DFT results

crystal & experimental value & theory & mean atomic volume [A^3/atom] \\
\hline
perovskite LaScO3 & volume 13.31 Å³/atom (diffraction) & DFT-r2SCAN & 13.3 \\